* CsKPa2Se6 (space group Fm-3m): r2SCAN+rVV10 mean atomic volume 32.9 A^3/atom
* Tl₂PbF₄ (space group I4/mmm, tetragonal): PBE mean atomic volume 23.4 A^3/atom
* CoSCl (space group P63mc): r2SCAN+rVV10 mean atomic volume 17.3 A^3/atom
* copper(II) bromide (CuBr₂) (space group C2/m, monoclinic): HSE06+D3 mean atomic volume 24.5 A^3/atom [experiment: volume 25.58 Å³/atom (293 K, diffraction)]
* AgAuIn2Se4 (space group Pc): r2SCAN+rVV10 mean atomic volume 27.1 A^3/atom
* FeTiTaO₆ (space group P4₂nm, tetragonal): PBE mean atomic volume 11.1 A^3/atom
* Fe8N7 (space group F-43m): r2SCAN mean atomic volume 11.8 A^3/atom
* alpha-silver metavanadate: r2SCAN mean atomic volume 14.4 A^3/atom [experiment: volume 14.08 Å³/atom (diffraction)]
* InCrBr₃ (space group P2₁/c, monoclinic): r2SCAN+rVV10 mean atomic volume 28.1 A^3/atom
* AuInO₂ (space group P6₃/mmc, hexagonal): r2SCAN mean atomic volume 14.8 A^3/atom
* Li₂EuTa₂O₇ (space group I4/mmm, tetragonal): r2SCAN mean atomic volume 11.8 A^3/atom
* vanadium dioxide (VO₂) (space group Pca2₁, orthorhombic): HSE06 mean atomic volume 9.7 A^3/atom [experiment: VO2 (P21/c): volume 9.79 Å³/atom (diffraction)]